Computed values

Crystal	Symmetry	System	experiment	Method	Remark	Result
cesium magnesium ferrocyanide (Cs$_2$MgFe(CN)$_6$)	Fm-3m	no spin	-	r2SCAN+rVV10	-	density 3.02 g/cm³; cohesive energy 5.64 eV/atom
Ta$_2$Hf$_2$O$_9$	P-1	-	-	hybrid DFT (HSE06)	-	computed least direct gap 4.85 eV; density 10.81 g/cm³
AuFeF$_6$	Fm-3m	-	-	r2SCAN+U	-	density 4.73 g/cm³; energy above competing phases 113 meV/atom
lutetium oxide hydroxide (LuO(OH))	Pnma	-	-	r2SCANh	-	formation energy -2.84 eV/atom
Pb$_2$BrF$_3$	P-3m1	-	-	hybrid DFT (HSE06)	-	computed least direct gap 5.02 eV
TiIrZnAl	F-43m	-	-	DFT (r2SCAN)	-	density 9.64 g/cm³; energy above competing phases -3 meV/atom; cohesive energy 4.96 eV/atom
Ra2FeRuO6	P-6m2	-	-	r2SCAN+U	-	net magnetic moment 0.00 μB/atom
tetragonal samarium orthovanadate	I4$_1$/amd	-	linear thermal expansion coefficient = 5.77 10⁻⁶/K (303 to 1173 K, high-temperature powder XRD), linear thermal expansion coefficient = 3.52 10⁻⁶/K (powder, in the basal plane, 303 to 1173 K, high-temperature X-ray diffraction)	a learned potential, quasi-harmonic to first order, on a structure that the potential relaxed and DFT didn't	-	mean linear thermal expansion at 300 K by a learned potential 3.0 10⁻⁶/K; mean linear thermal expansion from 300 to 1000 K by a learned potential 4.0 10⁻⁶/K; mean Grüneisen parameter at 300 K by a learned potential 0.52; thermal pressure coefficient at 300 K by a learned potential 1.17 MPa/K; thermal expansion along a at 300 K by a learned potential 1.0 10⁻⁶/K; thermal expansion along b at 300 K by a learned potential 1.0 10⁻⁶/K
LaY2Ge6	Immm	-	-	DFT (r2SCAN)	-	density 6.25 g/cm³; energy above competing phases 44 meV/atom; cohesive energy 4.61 eV/atom; states at Fermi level 0.37 per eV per atom
KCaMoF5	Pmmm	transition: Néel	-	r2SCAN linear response	-	mean-field Néel temperature by linear response 306 K; Curie-Weiss temperature by linear response -262 K; magnon bandwidth by linear response 44 meV; magnon speed by linear response 28.7 km/s
WCrCsCl$_6$	Cm	-	-	r2SCAN+U+rVV10	-	formation energy -1.44 eV/atom
MnTiO3	R3c	-	density = 4.68 g/cm³ (LiNbO3 structure (MnTiO3-II))	r2SCAN+U+rVV10	-	density 4.69 g/cm³; energy above competing phases 35 meV/atom
BiLi$_5$S$_4$	R-3m	-	-	r2SCAN+D4	-	computed band gap 1.81 eV
Sr2PtH6	Cmce	-	-	hybrid DFT (HSE06)	-	computed band gap 2.06 eV
Na2W3Mo3Se6	P-6	-	-	hybrid DFT (HSE06)	-	computed band gap 0.58 eV
MnCoSb	P4/nmm	-	MnCoSb (Fm-3m superstructure of C1b): saturation moment per atom = 1.27 μB (stoichiometric bulk sample)	DFT (r2SCAN)	-	largest atomic moment 3.81 μB; magnetisation 1.18 T; size of the spin polarisation at Fermi level 36 %; lead of parallel spins over the best other order 8 meV per magnetic atom
Sn$_3$CoRb	P6$_3$/mmc	-	-	r2SCAN+rVV10	the magnetic order is undecided	largest atomic moment 1.08 μB; magnetisation 0.00 T; size of the spin polarisation at Fermi level 0.0 %; lead of parallel spins over the best other order -1 meV per magnetic atom
LiMnTe2	P3m1	-	-	DFT (r2SCAN)	-	volume 30.5 Å³/atom
Ac$_3$Te$_2$I$_5$	P2$_1$/m	-	-	r2SCAN+D4	-	formation energy -1.80 eV/atom
AuGdBaSe$_3$	Cmcm	-	-	DFT (r2SCAN)	-	bulk modulus 49 GPa
NaKO	I4$_1$22	-	-	DFT (r2SCAN)	-	formation energy -0.99 eV/atom
MgSr$_2$P$_2$	Cmc2$_1$	-	-	G0W0 with the Bethe-Salpeter equation (from r2SCAN)	estimated for the indirect exciton, with the direct one at 2.36 eV	computed optical gap by G0W0 and the Bethe-Salpeter equation 2.19 eV
Y$_2$BrCl$_2$	C2/m	-	-	HSEsol	-	computed least direct gap 1.30 eV; density 4.15 g/cm³; energy above competing phases 10 meV/atom
BeLiN	P2$_1$/c	-	-	hybrid DFT (HSE06)	-	formation energy -0.92 eV/atom
Fe$_2$CsF$_7$	P4/mbm	transition: Néel	-	r2SCAN+U fit to orders	-	mean-field Néel temperature by the fit to orders 482 K; Curie-Weiss temperature by the fit to orders -502 K; magnon bandwidth by the fit to orders 50 meV; magnon speed by the fit to orders 18.6 km/s
ScFe4Ga8	I4/mmm	-	-	DFT (r2SCAN)	-	density 7.32 g/cm³; energy above competing phases 38 meV/atom; cohesive energy 3.71 eV/atom; states at Fermi level 0.46 per eV per atom
InTlSi$_2$Se$_6$	P1	-	-	r2SCAN+rVV10	-	computed band gap 2.66 eV
AuLiNa$_2$O$_2$	Ibam	-	-	HSE06+D3	-	formation energy -1.20 eV/atom
Mn ferrite (MnFe$_2$O$_4$)	Cm	-	MnFe2O4 (spinel, Fd-3m): saturation moment per atom = 0.714 μB (0 K)	r2SCAN+U	-	net magnetic moment 0.71 μB/atom
Ni	Fm-3m	no spin	Ni (Fm-3m): volume = 10.94 Å³/atom (293 K, diffraction)	DFT (r2SCAN)	-	volume 10.4 Å³/atom
Pm$_4$N$_2$Se$_3$	C2/m	-	-	r2SCAN+rVV10	-	density 6.32 g/cm³; energy above competing phases -19 meV/atom
HfCoGa	P-62m	no spin	-	DFT (r2SCAN)	-	density 11.38 g/cm³; cohesive energy 5.13 eV/atom; states at Fermi level 0.664 per eV per atom